Formula  Space group  Method  Remark  Formation energy per atom [eV atom⁻¹]  measured
Hf2ZrCN2  #107  HSE06  doubtful: it includes the strain energy of another functional's geometry  -1.60  -
KH2N  #11  SCAN+rVV10  -  -0.47  formation enthalpy -129 kJ/mol (298 K)